Calculated properties

Task: estimate the hybrid DFT (HSE06) result for intermetallic Nb4Au in C2/m.
Answer: density of states within about 0.2 eV of the Fermi level 0.722 states/eV per atom

Task: estimate the vdW-DF result for CrPdAs (chromium palladium arsenide) in Pnma.
Answer: density of states within about 0.4 eV of the Fermi level 0.321 states/eV per atom, spin polarisation near the Fermi level 55.19 % and largest spin moment on one atom 3.070 μB

Task: estimate the DFT (r2SCAN) result for Cs2Sb (cesium antimonide) in Pnma.
Answer: volume 49.4 Å³/atom
In experiments on it, the volume is 46.27 Å³/atom (diffraction).

Task: estimate the HSE06+D3(BJ) result for HfS9SeSn4 in Cm (remark: doubtful).
Answer: hole mass (harmonic mean over directions) 0.483 m_e

Task: estimate the DFT (r2SCAN) result for a Ru-on-Rh substitution (Ru_Rh) in intermetallic NbRhNi2 in Pmmn (site fraction 1/8).
Answer: lattice constant a 4.239 Å, lattice constant b 5.263 Å, lattice constant c 4.621 Å, mean distance from the doped site to its 12 nearest neighbours 2.628 Å and change in volume per atom -0.008 %

Q: What does DFT-PBEsol give for BaHfO6PbZr in Cm?
A: The volume is 14.3 Å³/atom.

Task: estimate the OFR2 result for the (010) face of ZrTiSi4 (zirconium titanium silicide) in P-1 (10.0-Å-thick slab).
Answer: work function 3.78 eV

Q: What does PET-OMAD-S (machine-learned potential) give for a Pd-on-Ir substitution (Pd_Ir) in intermetallic TaIr2Cu in I4/mmm (site fraction 1/16)?
A: The substitution energy is 0.00 eV.